Calculated properties

| crystal | space group | case | experiment | functional | remark | result |
|---|---|---|---|---|---|---|
| Sb$_3$AlNAs$_3$ | Cm, monoclinic | - | - | SOGGA | without LO-TO splitting | top zone-centre optical mode 663 cm^-1 |
| germanium dioxide (GeO$_2$) | I4/m, tetragonal | - | GeO2 (rutile, P42/mnm): band gap = 4.68 eV (10 K, optical absorption) | evGW0@PBEsol | - | calculated direct band gap 5.592 eV |
| Ba$_4$Li$_3$AgAs$_4$ | Imm2, orthorhombic | constrained to the Ba$_4$Li$_3$AgP$_4$ lattice | - | DFT (r2SCAN) | without LO-TO splitting | top zone-centre optical mode 398 cm^-1 |
| CdHgZn2Se4 | P-42m | +4.5% shear strain between [110] and [001] | - | hybrid DFT (HSE06) | - | calculated bandgap energy 1.24 eV |
| MgRh$_5$ | R32, rhombohedral | -2.4% (0001) biaxial strain | - | DFT (r2SCAN) | - | lowest optical-branch frequency at the BZ center (negative for an imaginary mode) 114.3 cm^-1 |
| PtPd3 | P-6m2 | - | - | DFT-PBEsol | - | room-temperature resistivity 16.3 μΩ-cm |
| PtClBr$_3$ | Cc, monoclinic | - | - | r²SCAN+D3(BJ) | without LO-TO splitting | top zone-centre optical mode 342 cm^-1 |
| SrZn2O3 | Immm | -4.5% biaxial strain in the (001) plane | - | DFT (r2SCAN) | - | elastic strain energy 34.60 meV/atom; average in-plane stress (tensile positive) -10.10 GPa |
| InGaSc$_4$N$_6$ | Cm, monoclinic | - | - | DFT-PBEsol | - | harmonic mean of the directional hole effective masses 0.485 m0; G$_{Hill}$ 57.83 GPa; VRH-averaged elastic modulus E 155.0 GPa; Poisson's ratio (Hill) 0.340; isotropic aggregate V$_P$ 7.080 km s⁻¹ |
| hexagonal GST-147 | P-3m1, trigonal | +1.5% [11-20] uniaxial strain | unstrained GeSb4Te7 (hexagonal, P-3m1): a = 4.21, c = 23.65 Å; unstrained GeSb4Te7 (trigonal, P-3m1): density = 6.503 g/cm³ (calculated from lattice parameters) | r²SCAN+rVV10 | - | unit-cell edge length a 4.275 Å; c-axis length 23.92 Å; crystal density 6.316 g/cm3; average nearest-neighbor distance 3.004 Å; minimum first-shell coordination distance d$_{min}$ of Sb 2.990 Å; largest Sb–ligand distance in the first coordination shell 3.181 Å |
| Cs$_2$Li$_3$I$_5$ | C2/m, monoclinic | 8 GPa | - | DFT (r2SCAN) | - | calculated bandgap energy 3.94 eV |
| Sc$_3$InB$_4$ | Pmmm, orthorhombic | - | - | hybrid DFT (HSE06) | - | Debye temperature from elastic constants 702.8 K |
| B$_2$PSb | R3m, rhombohedral | +1.5% (11-20) biaxial strain | - | DFT-PBEsol | - | elastic strain energy 6.385 meV/atom; average in-plane stress (tensile positive) 4.644 GPa |
| TaPd | P4/nmm, tetragonal | - | - | HISS | - | electronic density of states near the Fermi level (within about 0.2 eV) 0.330 states/eV per atom; mean Fermi velocity ⟨v$_F$⟩ 6.476 10⁵ m/s |
| Ba$_2$HfZrN$_4$ | I-4, tetragonal | - | - | DFT (r2SCAN) | - | unit-cell edge length a 5.980 Å; c-axis length 8.630 Å; crystal density 6.461 g/cm3; average nearest-neighbor distance 2.235 Å |
| Al$_5$P$_4$Sb | Cm, monoclinic | - | - | DFT-PBEsol | - | lowest optical-branch frequency at the BZ center (negative for an imaginary mode) 66.46 cm^-1 |
| Mg4BiSbN6 | Cm | - | - | r²SCAN+D3(BJ) | - | static ε$_r$ 9.8 |
| InSbS$_4$ | P2/m, monoclinic | -1.5% [010] uniaxial strain, lateral dimensions fixed | - | r²SCAN0 | - | calculated bandgap energy 1.96 eV |
| PdAuAgIn | I-4m2, tetragonal | - | - | optPBE-vdW | - | formation energy -0.23 eV/atom |
| K$_4$ICl$_7$ | P1, triclinic | - | - | PET-OMAD-S (machine-learned potential) | - | transverse sound velocity v$_t$ of the polycrystalline aggregate 1.456 km s⁻¹; Debye temperature from elastic constants 150.9 K |
| MgCuF$_4$ | P2$_1$/c, monoclinic | - | - | DFT (r2SCAN) | - | lowest optical-branch frequency at the BZ center (negative for an imaginary mode) 76.19 cm^-1 |
| Sc$_2$SbTe | R-3m, rhombohedral | - | - | DFT (r2SCAN) | - | electronic density of states near the Fermi level (within about 0.2 eV) 0.525 states/eV per atom; mean Fermi velocity ⟨v$_F$⟩ 4.803 10⁵ m/s; intraband plasma frequency ω$_p$ (isotropic average) 4.070 eV; ħω_p,ab 4.211 eV; Drude plasma energy ħω_p along the c axis 3.771 eV; ⟨ρλ⟩ (orientational average) 17.00 10⁻¹⁶ Ω m² |
| YMn2Cd | R3m, #160 | - | - | MACE-MPA-0 (machine-learned potential) | - | elastic constant C$_{44}$ 47.64 GPa; Poisson's ratio (Hill) 0.303; isotropic aggregate V$_P$ 4.205 km s⁻¹; transverse sound velocity v$_t$ of the polycrystalline aggregate 2.237 km s⁻¹; Debye temperature from elastic constants 273.9 K |
| MgCdO2 | R3m | at 4 GPa | - | AM05 | - | lowest optical-branch frequency at the BZ center (negative for an imaginary mode) 77.67 cm^-1 |
| BiTeF | P3m1, trigonal | - | - | rVV10 | - | lowest optical-branch frequency at the BZ center (negative for an imaginary mode) 79.11 cm^-1 |
| Ti$_3$HfCN$_3$ | P4/mmm, tetragonal | - | - | GFN1-xTB (tight binding) | - | G$_{Hill}$ 116.6 GPa; VRH-averaged elastic modulus E 297.8 GPa; elastic constant C$_{11}$ 426.5 GPa; elastic constant C$_{12}$ 142.9 GPa; elastic constant C$_{13}$ 120.1 GPa; elastic constant C$_{33}$ 388.0 GPa |
| HfCu$_2$ | P6/mmm, hexagonal | +0.75% (0001) biaxial strain | - | DFT (r2SCAN) | - | lowest optical-branch frequency at the BZ center (negative for an imaginary mode) 117.9 cm^-1 |
| CaRh$_3$InGe | P-6m2, hexagonal | - | - | DFT (r2SCAN) | - | atomic volume 18.5 Å³ per atom |
| Ba$_3$SrO$_4$ | Pm-3m, cubic | - | - | DFT-PBEsol | - | atomic volume 19.8 Å³ per atom |
| Cu$_2$PbTe$_3$ | Imm2, orthorhombic | - | - | DFT-PBEsol | - | atomic volume 28.9 Å³ per atom |
| ZrNiCuSi$_2$ | I-4m2, tetragonal | - | - | SOGGA | - | elastic constant C$_{33}$ 293.9 GPa; elastic constant C$_{44}$ 110.1 GPa; Poisson's ratio (Hill) 0.276; isotropic aggregate V$_P$ 6.783 km s⁻¹; transverse sound velocity v$_t$ of the polycrystalline aggregate 3.773 km s⁻¹; Debye temperature from elastic constants 524.2 K |
| CaAgPO$_4$ | I-4, tetragonal | - | - | r²SCAN+D3(BJ) | - | lowest optical-branch frequency at the BZ center (negative for an imaginary mode) 66.40 cm^-1; mean electronic dielectric constant ε$_∞$ 2.662; direction-averaged n(0) 1.632; n$_e$ − n$_o$ -0.018 |